Computed values

Task: estimate the MACE-MPA-0 (machine-learned potential) result for CGa₂O (P3m1).
Answer: compression modulus 116 GPa

Task: estimate the PBE0 result for AlNbO₄ (Pbcn).
Answer: calculated min. direct gap 5.103 eV

Task: estimate the PBE result for a Zn_Li center in Li₂Se (Immm) (6.25% Zn-doped, under +0.5% (110) epitaxial strain) (remark: doubtful).
Answer: net spin magnetisation per cell 0.110 Bohr magnetons and highest spin moment of any atom 0.029 Bohr magnetons

Q: What does LAK give for Hf4ZrN5 (R-3m)?
A: The average DOS within approximately ±0.4 eV of the Fermi level is 0.305 states/eV per atom.

Q: What does LDA+SOC give for Br₆MgSn₂ (P3̄1m)?
A: The electron effective mass is 0.33 m_0.

Q: What does PBE+D3 give for Ga3Al2PSbAs3 (Cm) (remark: doubtful: it includes the strain energy of another functional's geometry)?
A: The heat of formation is -0.35 eV atom⁻¹.

Task: estimate the r²SCAN+D3(BJ) result for the (112̄0) surface of ordered Cd₀.₂₅Zn₀.₇₅O (P3m1) (slab thickness = 8.4 Å) (remark: doubtful: it includes the strain energy of another functional's geometry).
Answer: E_surf 1.07 J/m²

Task: estimate the HSEsol result for AsClTi (P3m1).
Answer: calculated energy gap 1.12 eV

Q: What does PBEsol give for a P_O center (site 1 of 3) in a sheet of MoO₃ (dopant: P, 4.17%) (remark: doubtful)?
A: The CBM depth below vacuum is 6.89 eV.

Task: estimate the PBEsol result for a Sr_Lu center in MgCu2-type Al₂Lu (1/8 substitution).
Answer: average DOS within approximately ±0.4 eV of the Fermi level 0.491 states/eV per atom

Task: estimate the SevenNet-l3i5 (machine-learned potential) result for the (010) surface of AlInO₃ (Cc) (slab thickness = 6.1 Å).
Answer: E_surf 1.16 J/m²

Task: estimate the vdW-DF-cx result for a neutral V_Al center (site 2 of 3) in ordered Ga₀.₅Al₀.₅P (P3m1) (supercell of 36 atoms) (remark: doubtful).
Answer: net spin magnetisation per cell 0.122 Bohr magnetons and highest spin moment of any atom 0.049 Bohr magnetons

Q: What does LDA give for CoPtSi₄ (R3̄m) (remark: doubtful: it includes the strain energy of another functional's geometry)?
A: The heat of formation is -0.56 eV atom⁻¹.

Q: What does PBE+D3(BJ) give for P substituting for Se in ZrSnS2Se2 (P2/m) (12.5% P)?
A: The unit cell dimension a is 5.748 angstrom, the unit-cell parameter b is 3.701 angstrom, the unit cell dimension c is 6.649 angstrom, the mean distance between the dopant and its 3 nearest neighbours is 2.611 angstrom and the lattice volume change on a per-atom basis is -1.472 %.

Q: What does PBE give for the (101̄0) surface of LaPd₂Zn (P6₃/mmc) (slab thickness = 3.8 Å) (remark: doubtful: it includes the strain energy of another functional's geometry)?
A: The E_surf is 1.35 J/m².

Q: What does PBEsol give for the (112̄0) surface of CrCuSe₂ (R3m) (slab thickness = 5.5 Å)?
A: The average DOS within approximately ±0.2 eV of the Fermi level is 0.445 states/eV per atom, the spin polarization ratio near the Fermi energy is 100 % and the highest spin moment of any atom is 2.940 Bohr magnetons.

Q: What does PBE give for Zn substituting for Ga (site 2 of 4) in In3Ga4AlP8 (Pm) (1 in 8)?
A: The unit cell dimension a is 6.974 angstrom, the unit-cell parameter b is 3.980 angstrom, the unit cell dimension c is 13.33 angstrom, the mean distance between the dopant and its 4 nearest neighbours is 2.397 angstrom and the lattice volume change on a per-atom basis is -0.244 %.

Task: estimate the MACE-MPA-0 (machine-learned potential) result for Sc2TaNbO8 (P2).
Answer: compression modulus 162 GPa

Q: What does PBEsol give for MnFePdNi (P4mm)?
A: The average DOS within approximately ±0.2 eV of the Fermi level is 0.728 states/eV per atom, the Fermi-surface average of vF is 3.462 10⁵ m/s, the spin polarization ratio near the Fermi energy is -50.41 %, the isotropic shear modulus μ (Hill approximation) is 76.83 GPa, the modulus of elasticity (Hill average) is 201.4 GPa and the single-crystal elastic constant C11 is 295.8 GPa.

Task: estimate the PBEsol result for the (11-20) surface of MoSiC2 (P3m1) (4.6 Å film).
Answer: E_vac − EF 4.58 eV

Q: What does PBE give for a neutral V_C center in C₂Cs₂Pt (P3̄m1) (supercell of 30 atoms)?
A: The calculated widest band gap in the vicinity of the Fermi level is 0.531 eV and the calculated energy gap between occupied and unoccupied states is 0.531 eV.

Q: What does r2SCAN give for a Cu_Zn center (site 5 of 5) in MgO₆Zn₅ (Cm) (1/15 substitution)?
A: The substitution energy is 2.60 eV.

Q: What does HSE06@PBE give for GeN₂OSi (Cc)?
A: The calculated energy gap is 5.18 eV.

Q: What does r2SCAN give for the (010) surface of GeIrNiSi (Pmc2₁) (slab thickness = 17.8 Å) (remark: doubtful: it includes the strain energy of another functional's geometry)?
A: The E_surf is 2.58 J/m².

Task: estimate the rigid-ion Morse (force field) result for the (11-20) surface of h-MgO (P63/mmc) (3.5 Å film).
Answer: E_surf 1.14 J/m²
In the lab, MgO (Fm-3m) shows a mean surface energy of 1 J/m² (298 K, in vacuum or inert gas).

Task: estimate the PBEsol result for the (101̄0) surface of 2H-CSi (8.0 Å thick hydrogen-passivated film).
Answer: CBM depth below vacuum 2.16 eV

Task: estimate the HSE06 result for the (110) surface of zinc blende GaSb (F4̄3m) (slab thickness = 8.6 Å).
Answer: ionization energy 4.90 eV
Experiment gives the (110) surface of GaSb (F-43m) an ionisation energy of 4.91 eV ((110) face).

Task: estimate the SevenNet-0+D3(BJ) (machine-learned potential) result for the (010) surface of O₇Sc₂SiTi (Cm) (slab thickness = 8.8 Å).
Answer: E_surf 1.47 J/m²

Q: What does HSE06@PBE give for a (100) film of AlGaO₃ (~12 Å thick, indexed on the ordered crystal's axes, outermost Al replaced by In)?
A: The CBM depth below vacuum is 3.99 eV.

Q: What does HSE03 give for cubic perovskite BaO₃Ti?
A: The calculated energy gap is 3.04 eV.
As measured, it has a band gap of 3.41 eV (thermal gap from high-temperature equilibrium conductivity (above 600 C), conductivity minimum vs PO2).

Q: What does HSE06@PBE give for the (110) surface of zinc blende GaN (F4̄3m) (slab thickness = 11.2 Å) (remark: doubtful: the step to a band edge, which was taken from another method's bands, may not hold here)?
A: The calculated energy gap is 2.58 eV.
In the lab, bulk GaN (cubic, F-43m) shows a band gap of 3.23 eV (300 K).

Q: What does PBE give for the (100) surface of D022 Al₃Nb (I4/mmm) (slab thickness = 5.8 Å) (remark: doubtful: it includes the strain energy of another functional's geometry)?
A: The E_surf is 2.03 J/m².